DFT results

crystal & space group & system & theory & remark & result & experimental value \\
\hline
YEu$_{2}$Ge$_{3}$Si$_{2}$ & Fdd2 & - & PBE+U & - & net moment 0.0 μB per atom & - \\
HfTiVN3 & C2 & - & LAK & - & net moment 0.3 μB per atom & - \\
Zr$_{2}$SrBaS$_{6}$ & P$\bar{6}$m2 & in the BaSrTi$_{2}$S$_{6}$ lattice & DFT-PBE & - & calculated band gap 0.0 eV & - \\
ordered Sn$_{0.5}$Ge$_{0.5}$ & P6$_{3}$/mmc & - & GFN1-xTB (tight binding) & - & volume 21 Å³ per atom & - \\
ordered WS$_{1.5}$Se$_{0.5}$ & Pmm2 & uniaxially strained by -1% along [001] & GFN1-xTB (tight binding) & - & calculated smallest direct gap 1.702 eV & - \\
RbGeBrI$_{2}$ & Cm & - & DFT-PBE & - & hole mass (harmonic mean over directions) 0.324 m_e & - \\
Si2CGe & P3m1 & - & PBE+D3(BJ) & - & density of states within about 0.4 eV of the Fermi level 0.189 states/eV per atom & - \\
AlB2N3 & P63/mmc & at 1.5 GPa & PBEsol+D3(BJ) & - & hole mass (harmonic mean over directions) 2.214 m_e & - \\
InKLi$_{2}$F$_{6}$ & Fm$\bar{3}$m & - & DFT-PBEsol & - & mean electron mass 0.65 electron masses & - \\
RbMnSb & P4/nmm & on the lattice of CsMnSb & PBE+U & - & largest spin moment on one atom 4.520 μB & unstrained RbMnSb (P4/nmm): ordered moment 4.22 μB (for Mn, at 9.9 K, by neutron diffraction) \\
SnHf$_{3}$Se$_{2}$S$_{6}$ & - & two-dimensional (2D) nanosheet & r2SCAN+rVV10 & - & ionization potential 6.6 eV & - \\
NiMoSi$_{4}$ & R$\bar{3}$m & P = 2.5 GPa & DFT-PBEsol & doubtful & density of states within about 0.2 eV of the Fermi level 0.249 states/eV per atom & - \\
K2VNbO6 & Pm & - & MACE-MPA-0 (machine-learned potential) & doubtful & lowest optical phonon at the zone centre (negative if imaginary) -273.1 cm⁻¹ & - \\
InBN2 & P3m1 & - & DFT-PBE & - & calculated smallest direct gap 0.885 eV & - \\
NbPb$_{2}$ScO$_{6}$ & Amm2 & (100) biaxial strain, ε = -3% & DFT-PBEsol & doubtful & mean electron mass 0.96 electron masses & - \\
Fe$_{3}$Lu$_{2}$Si$_{5}$ & Ibam & - & DFT-PBE & - & volume 14 Å³ per atom & - \\